Simulation summary

formula & symmetry & system & theory & remark & result & expt. \\
\hline
Pb2RbI2Br3 & I-42m, No. 121 & - & vdW-DF3-opt2 & - & net magnetization 0.00 μB per atom & - \\
Co10Fe2K3As36 & P-3, No. 147 & hydrogen interstitial & DFT-PBEsol & - & binding energy of a single interstitial H atom -0.83 eV; volume change on inserting one H atom 4.5 Å³; change in total magnetic moment of the cell on adding one H atom 0.00 μ_B & - \\
RuNiTa4C(100) surface & F-43m, No. 216 & - & DFT-r2SCAN & - & surface energy 3.20 J/m^2 & - \\
Sc3TiRh4SbTe3 & P-43m & (210) surface & r²SCAN+rVV10 & may be polar & surface energy 1.57 J/m^2 & - \\
MnSi2 & Fddd, No. 70 & - & DFT-r2SCAN & - & incompressibility 169 GPa & - \\
double perovskite WCa3O6(10-1) surface & - & - & DFT-r2SCAN & - & surface energy 1.15 J/m^2 & - \\
Nb12Ba4O19 & Pmmm, No. 47 & - & DFT-r2SCAN & - & net magnetization 0.00 μB per atom & - \\
Co2O3 & C2/m, No. 12 & - & r²SCAN+U+rVV10 & - & mean atomic volume 10.4 Å³ per atom & - \\
ordered TaSe0.25S1.75 & P-3m1, No. 164 & - & r²SCAN+rVV10 & - & mean atomic volume 19.8 Å³ per atom & - \\
La27BaAs26 & Pm-3m, No. 221 & element: As, hole: whole & r²SCAN, with a whole hole & - & As K-edge E0 (first inflection, FCH) 11887.3 eV; energy of the first absorption maximum at the arsenic K edge in the full-core-hole (FCH) approximation 11888.7 eV; absorption cross-section at the first As K-edge peak with a full core hole 0.0268 Mb; position of the most intense feature in the arsenic K-edge spectrum calculated with a full 1s hole 11888.7 eV & - \\
monoclinic Cu2GeS3 & Cc, No. 9 & - & HSEsol & - & calculated bandgap 1.38 eV & band gap 1.65 eV (powder, 295 K, quantum-efficiency edge) \\
Ir3Ga2Se4 & P21/c, No. 14 & - & DFT-r2SCAN & - & incompressibility 132 GPa & - \\
Cu2MgI4 & I-42m & (110) surface & r²SCAN+rVV10 & - & surface energy 0.28 J/m^2 & - \\
Mo2SiS6 & Cmm2 & - & r²SCAN+rVV10 & - & shear modulus of elasticity 20 GPa; E-modulus 49 GPa & - \\
AgLi2Sb & Cmcm, No. 63 & - & r²SCANh & - & calculated bandgap 0.84 eV & - \\
InSc3Cu4Ba6O10S4 & Amm2, No. 38 & - & DFT-r2SCAN & - & net magnetization 0.00 μB per atom & - \\
Sn2Zn2AsP3(110) surface & C2, No. 5 & - & DFT-r2SCAN & may be polar & surface energy 0.89 J/m^2 & - \\
Sc2Os & Fd-3m & - & DFT-r2SCAN & - & E_form -0.32 eV per atom & - \\
IrRaO3 & Pnma, No. 62 & - & DFT-r2SCAN & - & E_form -1.78 eV per atom & - \\
Ni6B5 & Pnma, No. 62 & - & DFT-r2SCAN & - & calculated bandgap 0.00 eV & - \\
KCa2Mo2O8(OH)·H2O & Cm, No. 8 & - & DFT-HSE06 & - & E_form -2.14 eV per atom & - \\
Gd3Mg2Si3O11N & F222 & - & DFT-r2SCAN & the magnetic order is undecided & net magnetization 0.17 μB per atom & - \\
ordered WSe0.5S1.5 & Cmce, No. 64 & - & DFT-r2SCAN & - & shear modulus of elasticity 30 GPa; E-modulus 73 GPa & - \\
V2Zr3Si3C & P63/mcm, No. 193 & - & DFT-r2SCAN & - & shear modulus of elasticity 123 GPa; E-modulus 291 GPa & - \\
SbB4As3O16 & I-4, No. 82 & - & r²SCAN0 & - & mean atomic volume 11.7 Å³ per atom & - \\
ScAl & Pbam & neutral Sc vacancy & DFT-r2SCAN & - & M_tot(with vacancy) − M_tot(pristine) 0.00 μ_B & - \\
HgSi2O4 & P-3m1 & - & DFT-HSE06 & - & net magnetization 0.00 μB per atom & - \\
SnMg7Sc2 & P4/mmm, No. 123 & - & BEEF-vdW & - & mean atomic volume 23.1 Å³ per atom & - \\
Sc18NaS21 & P-62m, No. 189 & - & r²SCAN+rVV10 & - & mean atomic volume 19.4 Å³ per atom & - \\
WScN3 & R3c, No. 161 & - & the study of doping limits (r²SCAN, against HSE06's band edges) & - & n-type doping limit below the conduction band minimum 0.13 eV; p-type pinning level E_pin − E_VBM 1.59 eV; larger of the doping-limit offsets EC − E_lim(n) and E_lim(p) − EV 1.59 eV & - \\
BePb2Si2O7 & C2/c, No. 15 & - & DFT-r2SCAN & - & high-frequency dielectric constant 3.85; min. optical phonon freq. (Γ point) 51 cm-1; max. Gamma-point phonon frequency (incl. LO/TO splitting) 1042 cm-1 & - \\
TiDy12Si11O41 & Cm, No. 8 & - & DFT-r2SCAN & 4f moments left out & net magnetization 0.00 μB per atom & - \\